{"formula": "TiO2 (titanium(IV) oxide)", "sg": "#180", "xc": "r²SCAN", "remark": "doubtful: it includes the strain energy of another functional's geometry", "heat of formation [eV/atom]": -3.2, "expt.": "TiO2 (rutile, P42/mnm): formation enthalpy = -944 kJ/mol (298 K)"}
{"formula": "ordered PbSe0.25Te0.75", "sg": "#123", "xc": "PET-OMat-S (machine-learned potential)", "C44 [GPa]": 9.30, "ν_VRH": 0.281, "polycrystalline longitudinal sound velocity [km s⁻¹]": 2.762, "polycrystalline transverse sound velocity [km s⁻¹]": 1.525, "Debye temperature ΘD from the average sound velocity [K]": 155.9}
{"formula": "InGa5P3As3", "sg": "Pm", "case": "+1% uniaxial strain along [001]", "xc": "MACE-MPA-0+D3(BJ) (machine-learned potential)", "V/N [Å³ per atom]": 22}
{"formula": "NiCu8Pt3", "sg": "#119", "xc": "GGA-PBE", "V/N [Å³ per atom]": 13}
{"formula": "SnO2", "sg": "P63/mmc", "xc": "SevenNet-l3i5 (machine-learned potential)", "V/N [Å³ per atom]": 30, "expt.": "SnO2 (P42/mnm): volume = 11.92 Å³/atom (diffraction)"}
{"formula": "ScBi2FeO6", "sg": "#146", "case": "ε_[0001] = +1.2%, uniaxial", "xc": "GGA-PBEsol", "remark": "doubtful", "electron effective mass [mₑ]": 3.40}
{"formula": "Ti2Pd3", "sg": "#63", "case": "+1.2% shear deformation between [010] and [001]", "xc": "r²SCAN", "electronic density of states near the Fermi level (within about 0.2 eV) [states/eV per atom]": 0.678}
{"formula": "cubic monostrontium ruthenate", "sg": "#221", "xc": "AM05", "remark": "doubtful", "electronic density of states near the Fermi level (within about 0.2 eV) [states/eV per atom]": 0.643, "maximum site-projected spin moment [μB]": 0.902, "expt.": "SrRuO3 (Pnma): ordered moment = 1.4 μB (for Ru, neutron powder diffraction)"}
{"formula": "ZrSiC2", "sg": "#186", "xc": "TPSS", "electron effective mass [mₑ]": 0.45}
{"formula": "LuInO2Se", "sg": "#10", "case": "under 10 GPa pressure", "xc": "GGA-PBEsol", "length of lattice vector a [Å]": 4.217, "unit-cell edge length b [Å]": 3.346, "cell parameter along the c axis [Å]": 5.981, "crystallographic density Dx [g/cm^3]": 8.277, "mean nearest-neighbour distance [Å]": 2.199, "average distance from the Lu site to its 2 nearest neighbors [Å]": 2.058}
{"formula": "Mg2BiVN4", "sg": "#119", "xc": "GGA-PBEsol", "crystallographic density Dx [g/cm^3]": 6.822, "mean nearest-neighbour distance [Å]": 2.151, "length of lattice vector a [Å]": 4.419, "cell parameter along the c axis [Å]": 9.089, "average distance from the V site to its 6 nearest neighbors [Å]": 2.155}
{"formula": "GeSSe", "sg": "#12", "xc": "PBE+D3(BJ)", "electronic density of states near the Fermi level (within about 0.2 eV) [states/eV per atom]": 0.119}
{"formula": "YScO3 (yttrium orthoscandate)", "sg": "#148", "xc": "MACE-MPA-0 (machine-learned potential)", "heat of formation [eV/atom]": -3.7}
{"formula": "PbSi3C3Sn", "sg": "#160", "xc": "vdW-DF-cx", "heat of formation [eV/atom]": 0.0}
{"formula": "PtNi2", "sg": "#71", "xc": "GGA-PBE", "electronic density of states near the Fermi level (within about 0.2 eV) [states/eV per atom]": 1.514, "average band velocity magnitude at EF [10⁵ m/s]": 2.675, "spin polarization near EF [%]": -73.85, "maximum site-projected spin moment [μB]": 0.759}
{"formula": "GaAlO3", "sg": "#8", "xc": "LDA", "electron effective mass [mₑ]": 0.32}
{"formula": "PtCdSb3", "sg": "#107", "xc": "r²SCAN", "remark": "doubtful: it includes the strain energy of another functional's geometry", "heat of formation [eV/atom]": 0.1}
{"formula": "ScTaPd2Si2", "sg": "#160", "xc": "PET-OMat-S (machine-learned potential)", "C44 [GPa]": 42.23}
{"formula": "CoCu", "sg": "#166", "xc": "GGA-PBE", "remark": "doubtful: it includes the strain energy of another functional's geometry", "energy relative to the Cm phase [meV/atom]": 1.50}
{"formula": "HfZrTi2O8", "sg": "#21", "case": "(001) biaxial strain, ε∥ = +4.5%, ε⊥ = 0", "xc": "GGA-PBE", "mean nearest-neighbour distance [Å]": 2.056, "minimum first-shell distance around Ti [Å]": 2.044, "maximum distance from Ti to its first-shell neighbors [Å]": 2.054}
{"formula": "Ba2ZrSnO6", "sg": "#123", "xc": "GGA-PBE", "remark": "without LO-TO splitting", "top zone-centre optical mode [cm^-1]": 672}
{"formula": "SnSe2 (stannic selenide)", "case": "2D slab", "xc": "AM05", "ionisation energy [eV]": 6.0}
{"formula": "Ba2SrZr2SnO9", "sg": "P3m1", "case": "+1% biaxial strain in the (0001) plane", "xc": "PBE0@PBE", "calculated smallest direct gap [eV]": 6.617}
{"formula": "Ge3Si", "sg": "R3m", "case": "+2.4% biaxial strain in the (11-20) plane", "xc": "GFN1-xTB (tight binding)", "E_strained − E_unstrained [meV/atom]": 11.34, "mean in-plane stress σ∥ (positive = tensile) [GPa]": 3.092}